Simulation summary

Calculations on AgZr₄ in I4/mmm, #139 with MACE-MPA-0 (machine-learned potential) yield a formation enthalpy of -0.04 eV/atom.
With DFT-r2SCAN, we obtain for CaTiSb2 in R-3m a formation enthalpy of -0.80 eV/atom.
With DFT-r2SCAN, we obtain for AgYMgLi in F-43m, #216 (1 + 1 superlattice) a formation enthalpy of -0.05 eV/atom.
Calculations on CaMgPb2P4 in P2221 (2 + 2 superlattice) with DFT-HSE06 yield a formation enthalpy of -0.20 eV/atom.
With LAK, we obtain for NbAs₂ in C2/m, #12 a formation enthalpy of -0.51 eV/atom.
With DFT-PBEsol, we obtain for CrB-type NiB a formation enthalpy of -0.30 eV/atom. When it is measured, the formation enthalpy is -46 kJ/mol, or -0.2384 eV/atom (quoted from thermochemical reference data).
Calculations on Hf₂ZrSe in Cmcm, #63 with DFT (LDA) (remark: doubtful: it includes the strain energy of another functional's geometry) yield a formation enthalpy of -0.70 eV/atom.
Calculations on cubic perovskite YAlO3 in Pm-3m with DFT-PBEsol yield a formation enthalpy of -3.34 eV/atom. Measurements on YAlO3 (perovskite, Pnma) find a formation enthalpy of -1813.4 kJ/mol (298 K).
With DFT-PBEsol, we obtain for Cu₃Ti₂ in I4/mmm, #139 a formation enthalpy of -0.09 eV/atom. When it is measured, the formation enthalpy is -46.8 kJ/mol (calorimetry).
Calculations on ZnHf₂ in I4/mmm, #139 with DFT-r2SCAN yield a formation enthalpy of -0.20 eV/atom.
Calculations on PbRuNbLi in F-43m, #216 with rSCAN (remark: doubtful: it includes the strain energy of another functional's geometry) yield a formation enthalpy of -0.17 eV/atom.
With DFT-HSE06, we obtain for CoFeNbMg in P4/mmm, #123 (2 + 2 superlattice) a formation enthalpy of 0.34 eV/atom.
With DFT-PBEsol, we obtain for NiCuU₂P₄ in P2₁/m, #11 (2 + 2 superlattice) a formation enthalpy of -0.73 eV/atom.
With r2SCAN+rVV10, we obtain for PtIrCe₂Si₂ in Imm2, #44 (1 + 1 superlattice) (remark: doubtful: it includes the strain energy of another functional's geometry) a formation enthalpy of -1.08 eV/atom.
Calculations on spinel TiS₂ with PET-OMat-S (machine-learned potential) yield a formation enthalpy of -1.27 eV/atom. Experimentally, TiS2 (hexagonal, P-3m1) has a formation enthalpy of -407.1 kJ/mol, or -1.406 eV/atom (298 K).
With SevenNet-l3i5 (machine-learned potential), we obtain for SnV in P6/mmm, #191 a formation enthalpy of -0.07 eV/atom.